Computed values

Crystal & Symmetry & Case & Theory & Result & measured \\
\hline
hafnium(IV) sulfide (HfS$_{2}$) & - & free-standing 2D crystal, isotropic in-plane strain of +2.25% & SevenNet-0 (machine-learned potential) & lowest optical phonon at the zone centre (negative if imaginary) 135.1 cm⁻¹ & - \\
orthorhombic Sn$_{2}$GeSiS$_{8}$ & Cmm2, orthorhombic & - & MACE-MPA-0 (machine-learned potential) & lowest optical phonon at the zone centre (negative if imaginary) -227.4 cm⁻¹ & - \\
trigonal AlGaN$_{2}$ & P3m1, trigonal & uniaxial [1$\bar{1}$00] strain of -1% & DFT-PBE & lowest optical phonon at the zone centre (negative if imaginary) 180.3 cm⁻¹; mean electronic relative permittivity 5.175; long-wavelength refractive index (mean over directions) 2.275 & Al0.5Ga0.5N (alloy, P63mc): electronic permittivity 4.4 (film, in the basal plane, infrared ellipsometry) \\
monoclinic platinum diphosphide (PtP$_{2}$) & C2/c, monoclinic & - & PET-OMat-S (machine-learned potential) & lowest optical phonon at the zone centre (negative if imaginary) 106.0 cm⁻¹ & - \\
La2TiGaO6 & P4/mmm & - & MACE-MPA-0 (machine-learned potential) & lowest optical phonon at the zone centre (negative if imaginary) 38.58 cm⁻¹ & - \\
tetragonal Na$_{2}$LiInP$_{2}$ & P$\bar{4}$m2, tetragonal & - & PET-OMAD-S (machine-learned potential) & lowest optical phonon at the zone centre (negative if imaginary) 94.34 cm⁻¹ & - \\
monoclinic CrMnV$_{2}$O$_{7}$ & C2, monoclinic & - & SevenNet-l3i5 (machine-learned potential) & lowest optical phonon at the zone centre (negative if imaginary) -1016 cm⁻¹ & - \\
cubic GeSi$_{7}$ & P$\bar{4}$3m, cubic & - & MACE-MPA-0 (machine-learned potential) & lowest optical phonon at the zone centre (negative if imaginary) 130.2 cm⁻¹ & - \\
FeSi-type RuSi & P213 & +3% uniaxial strain along [111], other dimensions held & PET-OMat-S (machine-learned potential) & lowest optical phonon at the zone centre (negative if imaginary) 139.8 cm⁻¹ & - \\
tetragonal indium monobismuthide (InBi) & P4/nmm, tetragonal & - & PET-OMat-S (machine-learned potential) & lowest optical phonon at the zone centre (negative if imaginary) 30.83 cm⁻¹ & - \\
Ni5Si3 & Cmmm & - & DFT-PBE & lowest optical phonon at the zone centre (negative if imaginary) -75.94 cm⁻¹ & - \\
MgNiF4 & Cmmm & - & PET-OMat-S (machine-learned potential) & lowest optical phonon at the zone centre (negative if imaginary) 47.72 cm⁻¹ & - \\